monoclinic Au<sub>2</sub>In<sub>2</sub>SSe<sub>3</sub> (space group C2) / MACE-MPA-0 (machine-learned potential) (remark: doubtful: it relaxed to a cell whose proportions differ from the given one's by over 8%) / V/N 29 Å³ per atom
tetragonal chromium mononitride (space group I4/mmm), +2.4% biaxial strain parallel to (001), zero out-of-plane strain / PW91 (remark: doubtful) / average DOS within approximately ±0.4 eV of the Fermi level 0.514 states/eV per atom
trigonal V<sub>2</sub>SSe<sub>2</sub> (space group P-3m1) / RPBE (remark: doubtful: it includes the strain energy of another functional's geometry) / heat of formation -0.4 eV per atom
trigonal palladium ditelluride (space group P-3m1), -3% isotropic strain within the (0001) plane / PET-OMAD-S (machine-learned potential) / V/N 23 Å³ per atom; vs observed: unstrained PdTe2 (P-3m1): volume = 23.90 Å³/atom (113 K, diffraction)
SrCdO2 (space group R-3m) / DFT-LDA / crystallographic density D<sub>x</sub> 6.769 g/cm³ / average nearest-neighbor distance 2.403 Å / lattice parameter a 3.485 Å / unit cell dimension c 16.24 Å / ⟨d<sub>NN</sub>⟩ (Cd site, 6-fold coordination) 2.380 Å
cubic zinc(II) oxide (space group F-43m) / Tersoff (force field) / V/N 12 Å³ per atom; vs observed: ZnO (P63mc): volume = 11.80 Å³/atom (diffraction)
hexagonal boron phosphide (space group P6<sub>3</sub>/mmc) / PBE+D3(BJ) / ΔE relative to the WZ phase 467.0 meV/atom
tetragonal copper zinc gallium sulfide CuZn<sub>2</sub>GaS<sub>4</sub> (space group I-42m), +1.5% strain along the [001] axis, no transverse cell relaxation / DFT (PBEsol) / strain energy 1.363 meV/atom / applied uniaxial stress (σ > 0 for tension) 1.661 GPa
monoclinic Ag<sub>2</sub>CuSn intermetallic (space group Pm), uniaxial strain ∥ [010]: +0.8% / DFT (PBE) / V/N 18 Å³ per atom
monoclinic BaSnN<sub>2</sub>C<sub>2</sub>S<sub>2</sub>Cl<sub>2</sub> (space group Pm), +0.8% isotropic strain within the (001) plane / DFT (PBE) / electron effective mass 0.87 m_e
hexagonal zinc indium scandium oxide Zn<sub>4</sub>InScO<sub>7</sub> (space group P6<sub>3</sub>/mmc) / DFT (PBEsol) (remark: doubtful: it includes the strain energy of another functional's geometry) / heat of formation -1.9 eV per atom
orthorhombic Ge<sub>2</sub>ZrSiO<sub>6</sub> (space group Pmm2), using the Ge<sub>2</sub>ZrTiO<sub>6</sub> cell parameters / mBJ / directionally averaged hole effective mass (harmonic mean) 0.831 m_e